Simulation summary

With PBEsol, we obtain for HfMnGe (P-62m) a mean atomic volume of 15.5 Å3/atom. Experiment gives unstrained LaAlO3 (perovskite, R-3c) a band gap of 5.6 eV. With PBEsol, we obtain for LaAlO3 (lanthanum aluminate) (I4/mcm) (uniaxial [001] strain of +3%) a calculated energy band gap of 3.07 eV. Calculations on La2SSe2 (P-6m2) (+2.4% equibiaxial strain in (10-10), other strain components zero) with PBE yield a ⟨dNN⟩ of 2.972 Å, a minimum first-shell distance around S of 2.706 Å and a longest center-to-vertex distance in the S coordination polyhedron of 2.709 Å. With PBE, we obtain for Co2NiSi6 (P-3m1) (+5.4% shear strain between [1-100] and [11-20]) a ⟨dNN⟩ of 2.294 Å, a minimum first-shell distance around Si of 2.283 Å and a longest center-to-vertex distance in the Si coordination polyhedron of 2.767 Å. With SCAN, we obtain for Pb2HfTiO6 (I4mm) (remark: doubtful) a me* of 0.94 m_e. Calculations on Ti4GaAl3 (Cmmm) with optB88-vdW (remark: doubtful: it includes the strain energy of another functional's geometry) yield a formation energy from the elements of -0.43 eV atom⁻¹. In the lab, Pd (Fm-3m) shows a volume of 14.75 Å³/atom (diffraction). Calculations on face-centered cubic palladium with r2SCAN yield a mean atomic volume of 15.0 Å3/atom. Calculations on AuBe (R-3m) with PET-MAD-S 1.6 (machine-learned potential) (remark: doubtful: it relaxed to a cell whose proportions differ from the given one's by over 8%) yield an energy relative to the P213 phase of 228.9 meV per atom. With PBE, we obtain for Ga2AlP2As (P3m1) a me* of 0.10 m_e. Calculations on La2TiGaO6 (P4/mmm) (at 20 GPa) with r2SCAN+D3(BJ)-ATM (remark: doubtful) yield an electronic density of states at the Fermi level N(EF) of 0.272 states/eV per atom and a spin polarization P close to the Fermi level of 64.95 %. Calculations on BaSr2MgGe2O8 (P-3m1) with PBE (remark: without LO-TO splitting) yield a maximum zone-center phonon frequency (no LO-TO splitting) of 794 1/cm. With r2SCAN, we obtain for GaAlN2 (P3m1) an incompressibility of 204 GPa. Calculations on SrCr2Ga2 (F222) with PBE yield a mean atomic volume of 22.6 Å3/atom. With PBE+D3(BJ), we obtain for Ga2TeSe (R3m) a c33 of 34.40 GPa and a c44 of 11.89 GPa. Calculations on AgCrS2 (silver chromium disulfide) (R-3m) with PBE (remark: doubtful) yield a reciprocal of the direction-averaged inverse hole effective mass of 2.303 m_e. With PBE0, we obtain for GeSi7 (Amm2) (+1% biaxial strain in the (100) plane, other dimensions held) a calculated Eg^dir of 1.927 eV.